CoI2 (P-3m1): theory against experiment

Density
- calculated, rev-vdW-DF2: 6.484 g/cm³
- experiment: 5.6 g/cm³
- experiment: 5.68 g/cm³ (288 to 298 K)
- experiment: 5860 kg/m³, or 5.86 g/cm³ (298 K)

Lattice constant a
- calculated, rev-vdW-DF2: 3.848 Å
- experiment: 3.96 Å
- experiment: 3.968 Å (CdI2 type)

Formation energy
- calculated, rev-vdW-DF2: -0.327 eV/atom
- experiment: -88.7 kJ/mol, or -0.306 eV/atom (formation enthalpy, 298 K)
- experiment: -21 kcal/mol, or -0.304 eV/atom (formation enthalpy, CdI2 type, 298 K)
- experiment: -89 kJ/mol, or -0.307 eV/atom (formation enthalpy, 298 K)
- experiment: -87.86 kJ/mol, or -0.30355 eV/atom (formation enthalpy, 298 K)